* Sc2Rh4ZnGe (R-3m): r2SCAN mass density 9.013 g cm⁻³, mean NN distance 2.652 Å, unit-cell edge length a 4.369 Å, lattice constant c 21.38 Å, mean distance between the germanium site and the 8 closest atoms 2.655 Å
* CH7N3O3 (P21/c): HSE06+D3 theoretical smallest valence-to-conduction band gap at the same k-point 5.458 eV
* RhSn2 (Pnma), +1.8% shear strain between [001] and [100]: MACE-MPA-0 (machine-learned potential) strain energy 0.702 meV atom⁻¹, shear stress 0.606 GPa
* Sc6PtS2 (P-62m): r2SCAN+SOC formation energy -1.13 eV/atom
* WSi (P213): MS2 electronic DOS in a window of about ±0.2 eV centered on the Fermi energy 0.565 states/eV per atom
* MoP (P-6m2): PBEsol+SOC volume 14.1 Å^3/atom; vs experiment: volume 14.35 Å³/atom (diffraction)
* double perovskite La2NiPtO6, nonmagnetic calculation: r2SCAN energy with respect to the ferromagnetically initialized state 1137 meV per Ni atom
* Pb3HgS4 (P-43m): optB88-vdW theoretical energy gap 0.00 eV
* Ni2In3 (P-3m1), [0001] axis strained uniaxially by -1.2%: SCAN electronic DOS in a window of about ±0.2 eV centered on the Fermi energy 0.313 states/eV per atom
* Fe5Co4Ni (P4/mmm): MACE-MPA-0 (machine-learned potential) Hill shear modulus 92.59 GPa, E_VRH 240.4 GPa, second-order elastic constant C11 269.9 GPa, second-order elastic constant C12 166.1 GPa, second-order elastic constant C13 163.7 GPa, second-order elastic constant C33 259.1 GPa
* Zr2GeBiTe2 (P-4m2): vdW-DF2 volume 27.5 Å^3/atom
* CuMn2InS4 (I-42m), lattice parameters set to CuMn2InSe4 values: HSE06 theoretical smallest valence-to-conduction band gap at the same k-point 2.031 eV, orientationally averaged effective hole mass (harmonic average) 1.546 m0, largest local magnetic moment (spin contribution) 4.577 μB
* Pd3Cu7 (C2/m), -1.2% uniaxial strain along [001]: MEAM (force field) volume 12.1 Å^3/atom
* IrCo3Si8 (Cmmm): r2SCAN electronic DOS in a window of about ±0.4 eV centered on the Fermi energy 0.314 states/eV per atom
* Hg2Pb2SSe3 (P3m1): MACE-MPA-0 (machine-learned potential) formation energy -0.29 eV/atom
* Hf3Zr3PdSb2 (P-62m): PET-OMat-S (machine-learned potential) Hill shear modulus 49.22 GPa, E_VRH 129.7 GPa, second-order elastic constant C11 187.8 GPa, second-order elastic constant C12 81.03 GPa, second-order elastic constant C13 99.09 GPa, second-order elastic constant C33 137.7 GPa